Calculations on a neutral vacancy on the rubidium sublattice in cubic perovskite rubidium magnesium trifluoride (space group Pm-3m) (40-atom host supercell) with PBE+D3 yield a theoretical widest gap near the Fermi level of 7.328 eV and a theoretical gap between filled and empty levels of 0.000 eV.
Calculations on the (11-20) surface of AuCrO2 (space group R-3m) (6.1 Å film) with GGA-PBE yield a surface energy of 1.13 J/m².
Calculations on the (11-20) surface of InBPAs (space group P3m1) (7.4 Å film) with r²SCAN yield an electron affinity of 4.08 eV.
Calculations on an antimony-on-tin substitution (site 2 of 2) in ordered Sn₀.₂Ge₀.₈ (space group Cm) (1-in-6 replacement) with GGA-PBEsol yield a density of states within about 0.4 eV of the Fermi level of 0.141 states/eV per atom.
With GGA-PBE, we obtain for a neutral Sb-on-Nb antisite in Na2NbSbO6 (space group R3) (40-atom cell, from the pure elements) a defect formation energy of 4.11 eV.
Calculations on Hg1 Se1 Te1 Zn1 (space group P3m1) with GGA-PBEsol yield an elastic constant C44 of 15.15 GPa, a Poisson's ratio (Hill average) of 0.344, a longitudinal speed of sound in a polycrystal of 3.173 km/s, a transverse speed of sound in a polycrystal of 1.545 km/s and an elastic Debye temperature of 169.7 K.
Calculations on vanadium oxymonochloride (space group Pmmn) with PBE+D3(BJ) yield a lattice constant a of 3.324 Å, a lattice constant b of 3.742 Å, a lattice constant c of 7.788 Å, a density of 3.510 g/cm³, a mean distance to the nearest neighbour of 2.079 Å and a mean spacing of the layers of 7.788 Å. As measured, it has a = 3.78, b = 3.3, c = 7.91 Å (orthorhombic layered oxyhalide (FeOCl type), on the paper's own axes) and a density of 3.44 g/cm³ (FeOCl type, 293 K, pycnometry).
Calculations on a carbon-on-nitrogen substitution (next to 5 Mo and 1 W) in ordered W₀.₂₅Mo₀.₇₅N (space group Fmm2) (1-in-12 replacement) with GGA-PBE yield a density of states within about 0.4 eV of the Fermi level of 0.501 states/eV per atom.
Calculations on dimagnesium silicate (space group Fd-3m) with GGA-PBEsol yield a bulk modulus of 185 GPa. Experiment gives it a bulk modulus of 182 GPa (ringwoodite, extrapolated value).
Calculations on a neutral hydrogen interstitial in zirconium(III) nitride (space group P6₃/mmc) (36-atom supercell at +0.8% (0001) epitaxial strain) with GGA-PBEsol yield a largest shift of a host atom of 0.044 Å.
With GGA-PBEsol, we obtain for Ge2 Si3 Sn1 (space group P3m1) a volume of 23.2 Å³ per atom.
With HSE06@PBE, we obtain for the (110) surface of vacancy-ordered double perovskite cesium hexabromoplatinate(IV) (space group Fm-3m) (3.8 Å thick film) a theoretical smallest direct gap of 2.970 eV. As measured, bulk Cs2PtBr6 (Fm-3m) has an optical gap of 1.88 eV (powder).
With GGA-PBEsol, we obtain for Al1 Ga4 P4 Sb1 (space group Cm) (remark: doubtful: it includes the strain energy of another functional's geometry) an energy of mixing from Ga5P4Sb and Al5P4Sb in the Imm2 structure of -6.923 meV/atom.
With GGA-PBEsol, we obtain for Hf1 O8 V2 W1 (space group Pmmm) an energy of formation of -2.54 eV per atom.
With GGA-PBE, we obtain for the (100) surface of Ru2Ir (space group Immm) (6.8 Å film) a surface energy of 2.93 J/m².
Calculations on the (11-20) surface of ordered Cd₀.₅Hg₀.₅S (space group P3m1) (8.4 Å thick film) with HSE06@PBE yield a theoretical band gap of 2.15 eV.
With PET-MAD-S 1.6 (machine-learned potential), we obtain for Cs4 Hg2 S3 Te1 (space group Pm) an elastic Debye temperature of 86.76 K.
With AM05, we obtain for a neutral Ti-on-Zr antisite in CrTiZrN3 (space group P3m1) (24-atom cell) a density of states within about 0.4 eV of the Fermi level of 0.443 states/eV per atom, a spin polarisation near the Fermi level of 6.89 %, a net spin moment of the cell of 8.561 μB and a largest spin moment on one atom of 2.215 μB.
With GGA-PBE, we obtain for the (100) surface of As1 Fe1 S1 Y1 (space group P4/nmm) (6.7 Å thick film) a surface energy of 0.48 J/m².
With rev-vdW-DF2, we obtain for an isolated sheet of Bi3 S2 Sb1 Se3 Te1 (space group Cm) (1 ML) (remark: doubtful) an electron affinity of 5.34 eV.
With GGA-PBE, we obtain for the (010) surface of CoNiGeSi (space group Pmn21) (16.0 Å film) a mean distance to the nearest neighbour of 2.318 Å, a distance between the film's outermost nuclei of 15.18 Å and a shortest distance between two atoms of 2.269 Å.
Calculations on the (101) surface of bismuth oxyselenide (space group I4/mmm) (7.4 Å thick film) with GGA-PBEsol yield an electron affinity of 3.09 eV.
With HSE06@PBE, we obtain for the (010) surface of ordered Hf₀.₅Zr₀.₅O₂ (space group Pc) (10.1 Å thick film) an ionization potential of 8.23 eV.
Calculations on a neutral vacancy on the carbon sublattice (site 2 of 3) in C3 Ge1 Si8 (space group P3m1) (36-atom host supercell) with GGA-PBEsol yield a density of states within about 0.4 eV of the Fermi level of 0.175 states/eV per atom.